Simulation summary

1. Sn2GeSi [R3m], +3% biaxial strain in the (0001) plane, other dimensions held: GFN1-xTB (tight binding) strain energy 21.91 meV/atom, mean in-plane stress σ∥ (positive = tensile) 3.913 GPa
2. ScPd2Zn3 [P6/mmm]: WC density of states N(E) averaged over approximately EF ± 0.2 eV 0.579 states/eV per atom
3. Li₂CaI₄ [#12]: rev-vdW-DF2 electron effective mass m* 0.75 m0
4. YIrNiP₂ [#119]: PBEsol+DMFT largest persistent d-electron local moment in the paramagnet 0.122 Bohr magnetons, largest equal-time local magnetic moment of any d shell 0.976 Bohr magnetons, quasiparticle mass enhancement 1.153
5. SrCu₂Te₂ [#139], -1.2% uniaxial strain parallel to [100]: HSE06 lattice parameter c 14.23 Å, theoretical density 6.357 g cm⁻³, avg. NN distance rNN 2.835 Å, shortest bond length from Cu to its first coordination sphere 2.674 Å, distance from copper to the furthest atom in its first coordination sphere 2.937 Å, mean strain normal to the load axis 0.208 %
6. LaY₅Mo₂O₁₂ [#1]: HSE06 calculated band gap 2.88 eV
7. SrIn₅ [#216]: GGA-PBEsol (remark: without LO-TO splitting) top zone-centre optical mode 176 cm^-1
8. GdLiO₂ [#166]: GGA-PBEsol harmonic mean of the directional hole effective masses 1.250 m0, shear modulus (VRH average) 20.52 GPa, isotropic Young's modulus in the Voigt–Reuss–Hill (VRH) scheme 57.57 GPa, elastic stiffness constant C11 181.7 GPa, elastic stiffness constant C12 59.04 GPa, elastic stiffness constant C13 50.18 GPa
9. Pt₅SiAs [#123]: GGA-PBEsol ΔEf -0.26 eV/atom
10. zincblende BeTe, -2.25% strain along the [110] axis, no transverse cell relaxation: PBEsol+D3(BJ)+SOC strain energy 4.538 meV/atom, uniaxial stress (+ tensile, − compressive) -3.061 GPa
11. MgIn₃ [#221]: r²SCAN density of states N(E) averaged over approximately EF ± 0.2 eV 0.356 states/eV per atom, mean magnitude of the group velocity on the Fermi surface 13.54 10⁵ m/s, shear modulus (VRH average) 9.42 GPa, isotropic Young's modulus in the Voigt–Reuss–Hill (VRH) scheme 26.44 GPa, elastic stiffness constant C11 57.92 GPa, elastic stiffness constant C12 39.26 GPa
12. SrPdH₆ [#166], -2.25% uniaxial strain parallel to [0001]: r²SCAN lowest zone-center optical phonon frequency (negative if imaginary) 89.81 cm^-1, relative permittivity εr (electronic contribution, averaged over directions) 4.935, static refractive index n(0) averaged over directions 2.221, linear birefringence (e-ray index minus o-ray index) 0.066
13. Cu3Al [I4/mmm]: GGA-PBEsol room-temperature resistivity 4.5 uOhm cm
14. CuCdInS3 [Cm]: r²SCAN Debye temperature from elastic constants 257.1 K
15. ordered CdS₀.₂Te₀.₈ [#119]: GGA-PBEsol cell volume per atom 32.1 Å³ per atom
16. Nb₂MoAl [#131], constrained to the V₂MoAl lattice: r²SCAN density of states N(E) averaged over approximately EF ± 0.2 eV 0.905 states/eV per atom
17. SiC [#156], biaxially strained by +1.5% in the (112̄0) plane: HSE06 cell volume per atom 10.5 Å³ per atom; vs experiment: unstrained SiC (27-layer polytype, R3m): volume = 10.34 Å³/atom (diffraction)
18. Sr₂TiRuO₆ [#87]: r²SCAN unit-cell edge length a 5.528 Å, lattice parameter c 7.850 Å, theoretical density 5.817 g cm⁻³, avg. NN distance rNN 2.095 Å, shortest bond length from Ti to its first coordination sphere 1.949 Å, distance from titanium to the furthest atom in its first coordination sphere 1.951 Å
19. Sc₂SiTe [#166], +2% equibiaxial strain in (101̄0), other strain components zero: r²SCAN avg. NN distance rNN 2.808 Å, shortest bond length from Te to its first coordination sphere 3.018 Å, distance from tellurium to the furthest atom in its first coordination sphere 3.050 Å
20. Li₃HF₂ [#15]: PET-OMAD-S (machine-learned potential) cell volume per atom 8.0 Å³ per atom
21. ordered ZnS₀.₇₅Te₀.₂₅ [#160], -4.5% strain along the [0001] axis, no transverse cell relaxation: r²SCAN strain energy 18.72 meV/atom, uniaxial stress (+ tensile, − compressive) -6.260 GPa
22. YAlHfN₂ [#12]: rVV10 transverse elastic wave velocity in the polycrystal 2.995 km s⁻¹, Debye temperature from elastic constants 409.2 K
23. TeSeO₆ [#148], +2.4% strain along the [0001] axis, no transverse cell relaxation: evGW0@r2SCAN calculated Eg^dir 2.683 eV
24. TaRh7 [Fm-3m]: HSE06 calculated band gap 0.00 eV
25. CaPb2F6 [Immm], on the lattice of SrPb2F6: r²SCAN calculated Eg^dir 5.173 eV
26. CuGeSbTe [R3m], +1.2% shear strain between [0001] and [11-20]: r2SCAN+SOC density of states N(E) averaged over approximately EF ± 0.2 eV 0.175 states/eV per atom, mean magnitude of the group velocity on the Fermi surface 4.760 10⁵ m/s
27. In₃Al₂P₃As₂ [#44], biaxially strained by -1% in the (001) plane: GFN1-xTB (tight binding) (remark: without LO-TO splitting) top zone-centre optical mode 399 cm^-1
28. In₂S₂Se [#166]: LDA K0 46 GPa
29. greenockite (CdS): PBEsol on HSE06 bands with spin–orbit coupling μh,ab (300 K) 26.12 cm²/(V s), μh along c at 300 K 19.49 cm²/(V s), μh along the stress axis at 300 K 19.49 cm²/(V s), μp (⊥ stress, avg., 300 K) 26.12 cm²/(V s); vs experiment: hole mobility = 15 cm²/(V s) (in the basal plane, 295 K, drift mobility, time of flight), hole mobility = 0.005 m²/(V s) (300 K, pure), hole mobility = 50 cm²/(V s) (hexagonal, 300 K, highest reported)
30. YAlSbAsO8 [I-4m2]: GGA-PBEsol harmonic mean of the directional hole effective masses 1.651 m0
31. Si₂GeC [#8]: r²SCAN density of states N(E) averaged over approximately EF ± 0.4 eV 0.047 states/eV per atom, maximum zone-centre vibrational frequency of the computational cell 801.3 cm^-1
32. ZrGeSiN₄ [#74]: PET-OMat-S (machine-learned potential) lowest zone-center optical phonon frequency (negative if imaginary) -85.31 cm^-1